Computed values

Calculations on monoclinic CdI$_4$Pb in #12 with r²SCAN+rVV10 (remark: doubtful: it includes the strain energy of another functional's geometry) yield a formation energy of -1.0 eV/atom.
Calculations on hexagonal Cu$_4$Ga$_6$Y in #187 with PBEsol yield a formation energy of -0.3 eV/atom.
Calculations on monoclinic ordered Al$_{0.75}$Ga$_{0.25}$Te$_{0.25}$Se$_{0.25}$S$_{0.5}$ in #6 with PBEsol yield a formation energy of -0.6 eV/atom.
With revTPSS, we obtain for trigonal CsFeO$_8$S$_2$ in #147 (remark: not the ground state; doubtful: it includes the strain energy of another functional's geometry) a formation energy of -1.5 eV/atom.
With r2SCAN, we obtain for Sr2LaFeO6 in Fm-3m (remark: not the ground state) a formation energy of -2.6 eV/atom.
Calculations on TaMnCo2 in Fm-3m with HSE06 (remark: doubtful: it includes the strain energy of another functional's geometry) yield a formation energy of -0.3 eV/atom.
With LDA, we obtain for rhombohedral CMoTi in #160 (remark: doubtful: it includes the strain energy of another functional's geometry) a formation energy of -0.4 eV/atom.
Calculations on Ta2Ti3WMo10 in Pmmm with rev-vdW-DF2 (remark: doubtful: it includes the strain energy of another functional's geometry) yield a formation energy of -0.1 eV/atom.
Calculations on Y3Ni2CuAl3 in P-62m with PBEsol yield a formation energy of -0.6 eV/atom.
Calculations on monoclinic BGa$_2$MnTiY$_2$ in #8 with HSE06 yield a formation energy of -0.4 eV/atom.
With PBEsol, we obtain for monoclinic Ba$_6$PtS$_5$ in #12 a formation energy of -1.9 eV/atom.
Calculations on trigonal MoNb$_2$Se$_4$Te$_2$ in #156 with optB88-vdW (remark: doubtful: it includes the strain energy of another functional's geometry) yield a formation energy of -0.6 eV/atom.
With r2SCAN, we obtain for monoclinic Ag$_7$Au$_2$Cu in #6 a formation energy of 0.0 eV/atom.
Calculations on tetragonal ordered Mg$_{0.25}$Zn$_{0.5}$Hg$_{0.25}$Te in #82 with HSE06 yield a formation energy of -0.6 eV/atom.
Calculations on a sheet of In2Sb4Te9 in Cm (1 layer) with r²SCAN+D4 (remark: doubtful: it includes the strain energy of another functional's geometry) yield a formation energy of -0.2 eV/atom.
With PET-OMat-S (machine-learned potential), we obtain for tetragonal ordered Hf$_{0.25}$Zr$_{0.5}$Ti$_{0.25}$N in #99 a formation energy of -1.8 eV/atom.
Calculations on tetragonal ordered ZnSe$_{0.5}$Te$_{0.5}$ in #122 with r2SCAN yield a formation energy of -0.7 eV/atom.
Calculations on Gd2S3-type O$_3$Sc$_2$ in #62 with PBEsol yield a formation energy of -3.5 eV/atom. Measurements on O3Sc2 (Ia-3) find a formation enthalpy of -1909.9 kJ/mol (298 K).
Calculations on rhombohedral AgS$_6$Ti$_3$ in #148 with PBEsol yield a formation energy of -1.2 eV/atom.
With rVV10, we obtain for 1T-CoSe$_2$ a formation energy of -0.3 eV/atom. Experimentally, CoSe2 (phase not stated) has a formation enthalpy of -118.4 kJ/mol (298.15 K, direct synthesis calorimetry).
With HSE06, we obtain for orthorhombic BiLa$_2$Mg$_2$OSb in #63 a formation energy of -1.4 eV/atom.
With vdW-DF, we obtain for monoclinic AgAuSn$_2$ in #11 (remark: doubtful: it includes the strain energy of another functional's geometry) a formation energy of 0.1 eV/atom.
With optB88-vdW, we obtain for Ni3Ti-type Pd$_3$Zr (remark: doubtful: it includes the strain energy of another functional's geometry) a formation energy of -0.8 eV/atom. Measurements on it find a formation enthalpy of -337.6 kJ/mol (powder, direct synthesis calorimetry).
Calculations on monoclinic FeNi$_2$Pt in #6 with MACE-MPA-0 (machine-learned potential) yield a formation energy of -0.1 eV/atom.